Q: What does r2SCAN+DMFT at 600 K with a fixed double counting give for Co2 Mg3 Ru1 (P-3m1, #164) (double counting: fixed, bands: r2scan, kelvin: 600)?
A: The magnetic-ion contribution to the states at the poorer edge of the DMFT gap (0 if there is no gap or a wide band sets it) is 0.00 %.

Task: estimate the r2SCAN result for Al1 Co3 (P4/mmm, #123).
Answer: D_calc 7.43 g/cm^3, energy above the convex hull of competing phases 53 meV atom⁻¹, atomization energy per atom 4.66 eV atom⁻¹ and total DOS at the Fermi energy 0.71 per eV per atom

Task: estimate the PBEsol+DMFT at 600 K with a fixed double counting result for Nb2 Te1 (P4/nmm, #129).
Answer: magnetic-ion contribution to the states at the poorer edge of the DMFT gap (0 if there is no gap or a wide band sets it) 0.00 %

Q: What does a learned potential, on a structure that the potential relaxed and DFT didn't give for PtSi2As4 (Pca21)?
A: The equilibrium volume V_0 from ML force field relaxation only (no DFT relaxation) is 20.34 A^3/atom, the E_f (MLIP energy and geometry, not DFT-relaxed) is -0.200 eV atom⁻¹ and the MLP-predicted formation energy with respect to competing phases for a structure relaxed by the MLP only, without DFT is 109 meV atom⁻¹.

Q: What does PBEsol+DMFT at 600 K with a fixed double counting, paramagnetic give for Co4Pt (I4/m) (double counting: fixed, bands: pbesol, kelvin: 600)?
A: The DMFT gap in the paramagnetic phase is 0.0 eV, the DMFT mass enhancement is 2.43, the γ per formula unit (DMFT) is 79.7 mJ/(mol K²), the max. long-lived local moment m_z (DMFT, PM phase) is 0.94 μ_B and the maximum DMFT instantaneous local moment √⟨m_z²⟩ is 1.69 μ_B.

Q: What does r2SCAN+U give for Ag1 Fe1 Ni1 O5 Sn1 (Cmc21, #36)?
A: The formation energy per atom is -1.3 eV atom⁻¹.

Task: estimate the r2SCAN result for Ca3LaFe4Sn12 (Pm-3n).
Answer: formation energy per atom -0.2 eV atom⁻¹

Task: estimate the r2SCAN result for Cu2 Mg2 O5 Zn1 (C2/m, #12).
Answer: bulk modulus K 157 GPa

Task: estimate the r2SCAN+rVV10 result for the (11-2) surface plane of I2 Te2 Th1 (C2/m, #12).
Answer: surface energy 0.2 J/m²

Q: What does r2SCAN+U give for Fe22 O40 Zn7 (P1, #1)?
A: The energy above the convex hull of competing phases is 23 meV atom⁻¹.

Q: What does RPA, on RPBE's structures give for the (111) surface plane of Cu3Au-type TiPt3 (sites: 2)?
A: The CO adsorption energy E_ads calculated within the random-phase approximation (RPA) is -1.15 eV.

Task: estimate the r2SCAN+rVV10 result for V4SiAs4 (P4/mmm).
Answer: formation energy per atom -0.2 eV atom⁻¹

Task: estimate the PBEsol+DMFT at 600 K with a fixed double counting, paramagnetic result for Fe1 Pd2 (Pnma, #62) (double counting: fixed, bands: pbesol, kelvin: 600).
Answer: DMFT gap in the paramagnetic phase 0.0 eV, max. long-lived local moment m_z (DMFT, PM phase) 2.99 μ_B and maximum DMFT instantaneous local moment √⟨m_z²⟩ 3.11 μ_B

Experiment gives Mn1 N3 Th2 (Immm) a density of 10.796 g/cm³ (from lattice constants).
Task: estimate the r2SCAN result for Mn1 N3 Th2 (Immm, #71).
Answer: D_calc 10.76 g/cm^3, energy above the convex hull of competing phases -15 meV atom⁻¹, atomization energy per atom 6.48 eV atom⁻¹ and total DOS at the Fermi energy 0.25 per eV per atom

Q: What does r2SCAN+rVV10 with independent particles and HSE06's gap, where absorption reaches 1 per μm give for Ca1 Cr1 Sb1 (P4/nmm, #129) (gap: HSE06, wavelength: 589, thickness: 500)?
A: The threshold energy hν for an absorption coefficient of 1 per micron is 0.63 eV.

Q: What does r2SCAN+rVV10 give for Co1 Hf2 Se6 (C2/m, #12)?
A: The maximum local magnetic moment is 0.16 μ_B, the saturation magnetization is 0.00 T, the absolute value of the spin polarization at E_F is 0.00 % and the energy by which FM order is favored over the best competing order is -6 meV per magnetic atom.

Q: What does r2SCAN give for CaSn2O4 (Imma)?
A: The volume is 15 A^3/atom.

Task: estimate the r2SCAN result for B4 Ge3 Mn12 Nb12 Si5 (P-6, #174).
Answer: volume 14 A^3/atom

Task: estimate the r2SCAN result for Li7 O2 (I4/mmm, #139).
Answer: D_calc 1.22 g/cm^3, energy above the convex hull of competing phases 157 meV atom⁻¹, atomization energy per atom 3.02 eV atom⁻¹ and total DOS at the Fermi energy 0.05 per eV per atom

Task: estimate the r2SCAN+rVV10 result for Mg1 Sb1 Te3 (C2/m, #12) (ISPIN = 1).
Answer: D_calc 5.85 g/cm^3, atomization energy per atom 2.79 eV atom⁻¹ and total DOS at the Fermi energy 0.028 per eV per atom

Task: estimate the r2SCAN result for the (101) surface plane of Bi1 La5 Ru2 (I4/mcm, #140) (remark: perhaps lowered by a distortion).
Answer: surface energy 0.7 J/m²

Q: What does r2SCAN+U give for ZnNi3O4 (I4/mmm)?
A: The maximum local magnetic moment is 1.66 μ_B, the saturation magnetization is 0.00 T and the energy by which FM order is favored over the best competing order is -104 meV per magnetic atom.

Measurements on C10H8 (P21/c) find a formation enthalpy of 78.53 kJ/mol (298.15 K, combustion calorimetry).
Q: What does r2SCAN+rVV10 give for naphthalene (P21/c, #14)?
A: The formation energy per atom is 0.0 eV atom⁻¹.

Task: estimate the r2SCAN result for Cr1 N4 Si2 (Fd-3m, #227).
Answer: net spin moment 0.0 μB per atom

Q: What does r2SCAN give for SrCuO (P4/nmm) (remark: the magnetic order is undecided)?
A: The net spin moment is 0.1 μB per atom.

Q: What does r2SCANh give for H6 Pr1 Y3 (R-3m, #166)?
A: The D_calc is 4.79 g/cm^3 and the energy above the convex hull of competing phases is 26 meV atom⁻¹.

Task: estimate the r2SCAN result for Ni4Sn7As6 (R-3).
Answer: volume 20 A^3/atom

Q: What does HSE06 give for Rh1 S3 Sb1 (Pnma, #62)?
A: The calculated E_g^dir is 1.68 eV and the calculated E_g^SOC is 1.13 eV.

Task: estimate the r2SCAN result for TaZn (P63/mmc).
Answer: formation energy per atom -0.1 eV atom⁻¹

Q: What does HSE06 give for NbOF (P-1)?
A: The formation energy per atom is -2.7 eV atom⁻¹.

Q: What does r2SCAN give for Be3 In2 O4 (C2221, #20)?
A: The calculated band-gap energy is 0.0 eV.

Q: What does r2SCAN+rVV10 give for CoAgAs (P4/nmm)?
A: The formation energy per atom is 0.0 eV atom⁻¹.